DFT results

## O6 Pb1 Sn1 Sr2 (I4/m, No. 87)
PBEsol results
mean electron mass: 0.27 m_e

## CdI2-type hafnium diselenide
PBE+D3(BJ) results
remark: doubtful: the gap is so narrow that the bands may be inverted
mean electron mass: 0.40 m_e

## Al2 As3 Ga1 (P3m1, No. 156)
PBEsol results
mean electron mass: 0.08 m_e

## Cd4 Hg1 Te5 (Imm2, No. 44)
PBEsol results
mean electron mass: 0.03 m_e

## Al1 Ga1 In2 N4 (P3m1, No. 156), +1% (0001) biaxial strain
MS2 results
mean electron mass: 0.09 m_e

## ZrTi3O8 (Cm), +0.8% biaxial strain in the (100) plane
GFN1-xTB (tight binding) results
remark: doubtful
mean electron mass: 3.23 m_e

## Cd1 Mg2 O6 Zn3 (Cm, No. 8)
r2SCAN results
mean electron mass: 0.25 m_e

## CsKMnF6 (F-43m)
PBEsol results
remark: doubtful
mean electron mass: 8.62 m_e

## rutile (titania)
GFN1-xTB (tight binding) results
mean electron mass: 1.15 m_e
measured: TiO2 (anatase, I41/amd): electron mass = 1 m_e (single crystal)

## Fe1 K1 Se2 (C2/c, No. 15), -0.75% (001) biaxial strain
LDA results
remark: doubtful
mean electron mass: 2.01 m_e

## Ge3Si3N8 (P-6)
PBEsol results
mean electron mass: 0.37 m_e

## O6 Pb2 Ti1 Zr1 (P4/mmm, No. 123)
r2SCAN results
remark: doubtful
mean electron mass: 0.80 m_e

## alpha-boron (R3̄m, No. 166), +2.4% shear, axes [11̄00] and [0001]
PBE results
remark: doubtful
mean electron mass: 0.71 m_e
measured: unstrained B (β-rhombohedral, R-3m): electron mass = 4.5 m_e

## Sr2HfTiO6 (C2/m)
PBEsol results
mean electron mass: 0.72 m_e

## O9 Pb3 Sn1 Ti2 (Pm, No. 6), +2% (001) biaxial strain, out-of-plane dimension fixed
PBE+U results
remark: doubtful
mean electron mass: 1.00 m_e

## gallium(II) selenide, two-dimensional crystal
PBE results
mean electron mass: 0.15 m_e

## Ge3 Se4 Sn1 (Pm, No. 6)
rev-vdW-DF2 results
mean electron mass: 0.23 m_e

## rubidium tin bromide (Pm3̄m, No. 221), +1% (111) biaxial strain
PBE+D3(BJ)+SOC results
remark: doubtful: the gap is so narrow that the bands may be inverted
mean electron mass: 0.07 m_e

## Ga4 S1 Se3 (P6̄m2, No. 187)
PBE+D3(BJ) results
mean electron mass: 0.16 m_e

## Hf1 O8 Sn3 (P4̄2m, No. 111)
SCAN results
mean electron mass: 0.25 m_e

## C2 Si1 Ti1 (P4̄m2, No. 115)
r2SCAN+rVV10 results
mean electron mass: 0.52 m_e

## Al3 In2 N1 P4 (Cm, No. 8), -2% (010) biaxial strain
PBEsol results
remark: doubtful
mean electron mass: 0.19 m_e

## In5 N6 Sc1 (Cm, No. 8)
mBJ results
mean electron mass: 0.20 m_e

## wurtzite GaN (P63mc), -0.75% biaxial strain in the (0001) plane
PBE results
mean electron mass: 0.16 m_e
measured: unstrained GaN (P63mc): electron mass = 0.22 m_e (300 K, experimental literature value)